{"compound": "tetragonal Fe2ZrSi2", "space_group": "I4/mmm", "system": "double counting: fixed, bands: r2scan, kelvin: 600", "method": "r2SCAN+DMFT at 600 K with a fixed double counting", "spectral weight on magnetic ions normalised to the total at the poorer edge of the DMFT energy gap, assigned 0 if there is no gap or a broad band sets it [%]": 0.00}
{"compound": "hexagonal Ru3LuB2", "space_group": "P6/mmm", "system": "(11-21) face", "method": "r2SCAN", "work function φ [eV]": 4.31}
{"compound": "tetragonal Co4Mn2SiP", "space_group": "P4/mmm", "method": "r2SCAN", "shear modulus of elasticity [GPa]": 111, "Young's modulus of elasticity [GPa]": 288}
{"compound": "monoclinic ruthenium tetraoxide", "space_group": "C2/c", "system": "no spin", "method": "r2SCAN", "D_calc [g/cm3]": 3.50, "crystal binding energy relative to isolated atoms [eV/atom]": 4.21, "experiment": "RuO4 (monoclinic, C2/c): density = 3.29 g/cm³ (298 K)"}
{"compound": "monoclinic Ni3CoScAs4", "space_group": "P2_1/m", "method": "r2SCAN+rVV10", "D_calc [g/cm3]": 7.36, "formation energy with respect to competing phases [meV per atom]": 91, "crystal binding energy relative to isolated atoms [eV/atom]": 4.52, "DOS at EF [per eV per atom]": 0.45}
{"compound": "CaTi2O4-type magnesium aluminium oxide", "method": "the RPA on two polymorphs", "change in the energy above the starting phase on going from DFT to RPA [meV per atom]": 0.0, "energy with respect to the starting phase in the random-phase approximation [meV per atom]": 0.0}
{"compound": "monoclinic InBi3Te6", "space_group": "P2_1/m", "method": "r2SCAN+rVV10", "formation energy from the elements [eV/atom]": -0.30}
{"compound": "Li2Ni5MnO8", "space_group": "P42/mmc", "method": "r2SCAN+U", "net magnetic moment μ [μB per atom]": 0.00}
{"compound": "alpha-hexacelsian (barium aluminum silicate)", "method": "r2SCAN+rVV10", "mean atomic volume [Å³/atom]": 14.5, "experiment": "BaAl2Si2O8 (P21/c): volume = 14.35 Å³/atom (diffraction)"}
{"compound": "α-PbO2-type magnesium difluoride", "method": "r2SCAN+U", "computed Eg (direct) [eV]": 8.27, "experiment": "MgF2 (P42/mnm): band gap = 12.2 eV"}
{"compound": "tetragonal Al2GaNi4", "space_group": "I4/mmm", "method": "r2SCAN", "K0 [GPa]": 182}
{"compound": "cubic Au3Os5W12Ta12", "space_group": "Im-3", "system": "(301) face", "method": "r2SCAN", "surface energy γ [J/m2]": 3.07}
{"compound": "monoclinic FeMnF5", "space_group": "P2_1/c", "system": "(10-2) face", "method": "r2SCAN+U", "ionization potential (IP) [eV]": 6.93}
{"compound": "Fe4Ga2O9", "space_group": "P-3c1", "method": "HSE06", "computed electronic band gap [eV]": 3.29}
{"compound": "RuAu3P3", "space_group": "P21/c", "method": "r2SCAN+rVV10", "net magnetic moment μ [μB per atom]": 0.00}
{"compound": "rhombohedral BeB12N2", "space_group": "R-3m", "method": "diffusion Monte Carlo on cohesion (with LDA's fixed nodes, against r2SCAN)", "change in cohesive energy on going from DFT to diffusion QMC [eV/atom]": -0.14}